DFT results

1. Sr2Bi (space group I4/mmm): PET-MAD-S 1.6 (machine-learned potential) volume 39.1 Å³/atom; vs measured: volume = 36.98 Å³/atom (diffraction)
2. monoclinic CsH₂PO₄ (space group P2₁/m): DFT (PBEsol) volume 14.4 Å³/atom; vs measured: volume = 14.67 Å³/atom (diffraction)